DFT results

| formula | symmetry | case | method | remark | calculated smallest direct band-gap energy Eg,dir [eV] | observed |
|---|---|---|---|---|---|---|
| half-Heusler zirconium nickel tin | - | - | B3LYP | - | 1.64 | smallest direct gap = 1.0 eV (half-Heusler, single crystal, optical reflectivity with Kramers-Kronig analysis) |
| trirutile-type nickel tantalate | - | - | HSE06+D3 | D3 may have made this false | 4.59 | - |
| Dy2O3 | Ia-3 | - | PBE | 4f levels left out | 3.95 | band gap = 5.0 eV |
| Nb3Se5Cl7 | P2_1/m | r2SCAN+rVV10 optimized structure | DD-RSH-CAM with spin-orbit coupling | - | 2.69 | band gap = 1.49 eV (monoclinic, 300 K) |
| La2Zr2O7 | Fd-3m | - | PBEsol | - | 3.89 | - |
| PbBiO2Cl | Cmcm | - | HSE06, corrected for spin-orbit coupling | - | 3.00 | optical gap = 2.45 eV (at an unstated temperature, by diffuse reflectance, on a powder) |
| layered LiVO2 | R-3m | - | HSEsol | - | 2.82 | - |
| Cs2In2(Te4O10)(TeO3)2 | P-1 | geometry: r2SCAN | HSE06 | - | 4.42 | - |
| Na3MoO4Cl | P4/nmm | on the r2SCAN structure | G0W0@r2SCAN, plus r2SCAN's shift by spin-orbit coupling | - | 7.59 | - |
| thiospinel manganese thiochromite | - | - | HSE06 | - | 2.52 | - |
| BaCuB2O5 | C2 | - | r2SCAN | - | 1.92 | - |
| silver indium telluride | I-42d | r2SCAN+rVV10 optimized structure | r2SCAN with spin-orbit coupling | - | 0.40 | smallest direct gap = 1.12 eV (300 K, absorption) |
| Cs2AgBiCl6 double perovskite | Fm-3m | on the r2SCAN+rVV10 structure | HISS | - | 4.30 | - |
| BiTeI | P3m1 | on the r2SCAN+rVV10 structure | CAM-B3LYP | - | 3.84 | BiTeI (P-3m1): band gap = 0.38 eV |
| calcite-type iron borate | R-3c | - | HSE06 | - | 3.67 | - |
| alpha-vanadium pentoxide | - | r2SCAN+rVV10 optimized structure | DD-RSH-CAM | - | 4.85 | smallest direct gap = 2.3 eV (powder, diffuse reflectance) |